compound & symmetry & case & theory & remark & result & measured \\
\hline
Ba₂S₂Te₂Zr & I4/mmm & [001] axis strained uniaxially by -1.5% & PBE0-1/3 & - & theoretical lowest direct bandgap 1.681 eV & - \\
Mn₂P₂Ta & I4/mmm & using the ZrMn₂P₂ cell parameters & PBEsol+DMFT & - & maximum long-time d-shell magnetic moment in the paramagnetic phase 0.322 μB; largest instantaneous d-shell moment m_inst 1.855 μB; QP mass enhancement 1.291 & - \\
AuCoSn₂ & P-3m1 & - & vdW-DF & - & E_f 0.06 eV per atom & - \\
Cu₂MnRh₅ & I4/mmm & - & PET-OMat-S (machine-learned potential) & - & elastic stiffness constant C44 134.5 GPa; Voigt-Reuss-Hill Poisson ratio ν_VRH 0.271; polycrystalline P-wave velocity 5.205 km s⁻¹; transverse elastic wave velocity in the polycrystal 2.919 km s⁻¹; Debye temperature from elastic constants 407.6 K & - \\
Hf₄MoPb₂W & P4/mmm & (100) in-plane biaxial strain of +1% & MACE-MPA-0 (machine-learned potential) & - & volume 21.0 Å^3/atom & - \\
AgGaTe2 & I-42d & +1% uniaxial strain along [110] & DFT (r2SCAN) & - & volume 30.7 Å^3/atom & unstrained AgGaTe2 (I-42d): volume = 29.51 Å³/atom (diffraction) \\
CrPTi & P-62m & - & TM & doubtful: it includes the strain energy of another functional's geometry & E_f -1.03 eV per atom & - \\
RhIn2 & Fm-3m & - & DFT (r2SCAN) & - & elastic stiffness constant C44 31.68 GPa; Voigt-Reuss-Hill Poisson ratio ν_VRH 0.366; polycrystalline P-wave velocity 4.132 km s⁻¹ & - \\
Al₂BaO₆Sn & R-3 & using the BaAl₂PbO₆ cell parameters & HSE06+BSE & - & real part of the complex refractive index at 589 nm with excitonic effects 1.865 & - \\
Hf₃NiRu₂ & I4/mmm & I4/mmm-type order, 67% pairs of dissimilar atoms & hybrid DFT (HSE06) & - & density of states within about 0.4 eV of the Fermi energy 0.464 states/eV per atom & - \\
Cl₂IKLi₂ & I-42m & using the Li₂TlICl₂ cell parameters & rMS-RPBEl & doubtful & directional harmonic mean hole mass ⟨1/m_h*⟩⁻¹ 2.527 mₑ & - \\
Mn5Ga2Ge & I-4m2 & +2% biaxial strain in the (001) plane, other dimensions held & hybrid DFT (HSE06) & not the ground state & net magnetic moment μ 0.00 Bohr magnetons per atom & - \\
AlHgY₂ & P4/mmm & using the Y₂ZnAl cell parameters & MS1 & - & density of states within about 0.2 eV of the Fermi energy 0.480 states/eV per atom; avg. Fermi velocity v_F 4.227 10⁵ m/s & - \\
C₇H₅Br₂NO₂ & P-1 & [001] axis strained uniaxially by +1.5% & r²SCAN+D3(BJ) & - & largest Br–ligand distance in the first coordination shell 1.897 Å & - \\
La₂O₆ScY & P2₁/c & - & hybrid DFT (HSE06) & - & theoretical E_g 6.14 eV & - \\
BaSrCu3O5 & C2/m & C2/m order with 100% unlike pairs & DFT (LDA) & doubtful: it includes the strain energy of another functional's geometry & energy difference ΔE with respect to the Amm2 ordered configuration 1.083 meV atom⁻¹ & - \\
Ag₂MgSeSiTe₃ & Cm & - & DFT (PBEsol) & - & mean Mg-site bond distance (CN = 4) 2.785 Å & - \\
AsO₆PtTl & P312 & - & DFT (r2SCAN) & - & E_f -1.01 eV per atom & - \\
GeN₂Ti₃ & P6₃/mmc & -2.25% biaxial strain in (11-20), no Poisson relaxation & MACE-MPA-0 (machine-learned potential) & - & ΔE vs. the undeformed cell 19.81 meV atom⁻¹; average in-plane stress (tensile positive) -12.62 GPa & - \\
Po₂Rb₂Zn & Ibam & - & DFT (r2SCAN) & - & volume 41.9 Å^3/atom & - \\
Al₂MgSnZn & I4mm & - & rMS-RPBEl & doubtful: it includes the strain energy of another functional's geometry & E_f 0.05 eV per atom & - \\
ordered Hf₀.₂₅Zr₀.₇₅S₂ & C2/m & - & r²SCAN+D3(BJ) & - & theoretical E_g 1.19 eV & - \\
Pb2Hg2SeTe3 & Cm & - & DFT (r2SCAN) & - & volume 34.3 Å^3/atom & - \\
Ga6AlPSb6 & Imm2 & -3% biaxial strain in the (001) plane & B3LYP+SOC & - & theoretical lowest direct bandgap 1.079 eV & - \\